Calculated properties

LuSc$_2$Co in C2/m / PBEsol / cell volume per atom: 20.5 Å³/atom
PbSbF5 in Cm / PBE0 / cell volume per atom: 17.3 Å³/atom
CuAlF$_5$ in P2/m / r2SCAN / cell volume per atom: 11.6 Å³/atom
Li$_3$NiMn$_2$F$_{12}$ in I4$_1$md / r2SCAN+U / cell volume per atom: 10.7 Å³/atom
K$_4$Mn$_3$H$_2$S$_6$ in C2 / r2SCAN / cell volume per atom: 22.1 Å³/atom
Pb$_2$CdTeO$_6$ in C2/c / r2SCAN / cell volume per atom: 14.1 Å³/atom
Co2Mn2OS3 in C2 / r2SCAN / cell volume per atom: 17.1 Å³/atom
Li2BaPbF6 in Fm-3m / HSE06 / cell volume per atom: 12.3 Å³/atom
Sr$_3$Fe$_2$O$_5$Cl$_2$ in I4/mmm / r2SCAN+U / cell volume per atom: 15.6 Å³/atom [observed: volume 15.40 Å³/atom (diffraction)]
URuSb in P$\bar{6}$2m / r2SCAN / cell volume per atom: 21.1 Å³/atom
AcUC$_2$H in Imma / PBE / cell volume per atom: 16.4 Å³/atom
HfNbSnB in P6$_3$mc / PBE / cell volume per atom: 17.6 Å³/atom
orthorhombic FeAlO$_3$ / r2SCAN / cell volume per atom: 9.8 Å³/atom [observed: volume 9.85 Å³/atom (298 K, diffraction)]
YBO$_2$Se in Cmc2$_1$ / r2SCAN / cell volume per atom: 19.4 Å³/atom
ScPdAl in P6$_3$/mmc / r2SCAN / cell volume per atom: 17.3 Å³/atom
MnAs$_2$O$_7$ in P$\bar{1}$ / r2SCAN+U / cell volume per atom: 13.2 Å³/atom
LiCoFe$_4$O$_8$ in R3m / r2SCAN+U / cell volume per atom: 10.3 Å³/atom
PaNiC$_2$ in P4/nmm / r2SCAN / cell volume per atom: 11.6 Å³/atom
Li$_2$MoO$_2$ in Immm / r2SCAN+U / cell volume per atom: 10.9 Å³/atom
Rb3Ag3Bi2 in R-3m / r2SCAN+rVV10 / cell volume per atom: 33.8 Å³/atom
CuBeAs in P4/nmm / r2SCAN / cell volume per atom: 14.0 Å³/atom
Li6SiCl2 in Immm / r2SCAN / cell volume per atom: 19.4 Å³/atom
CsNb$_3$Te$_3$ in P6$_3$/m / r2SCAN+rVV10 / cell volume per atom: 31.1 Å³/atom
NaYSi$_2$O$_6$ in P2$_1$/c / r2SCAN / cell volume per atom: 13.3 Å³/atom
CaPb$_4$Te$_5$ in I4/mmm / r2SCAN+rVV10 / cell volume per atom: 33.9 Å³/atom
Li$_3$BAs$_2$Se$_8$ in P$\bar{4}$ / r2SCAN / cell volume per atom: 23.4 Å³/atom
CaCl$_2$ in Fm$\bar{3}$m / r2SCAN+rVV10 / cell volume per atom: 24.6 Å³/atom [observed: CaCl2 (Pnnm): volume 28.09 Å³/atom (diffraction)]
NbTe4 in P4/mcc / r2SCAN / cell volume per atom: 30.2 Å³/atom [observed: volume 28.88 Å³/atom (diffraction)]
PbYVWO8 in I-4 / r2SCAN / cell volume per atom: 13.2 Å³/atom
NdAc in P4/mmm / r2SCAN / cell volume per atom: 40.2 Å³/atom
RbV2HTe2 in P4/mmm / r2SCAN / cell volume per atom: 23.8 Å³/atom
K2Be5C3N8 in Pmm2 / r2SCAN+rVV10 / cell volume per atom: 13.6 Å³/atom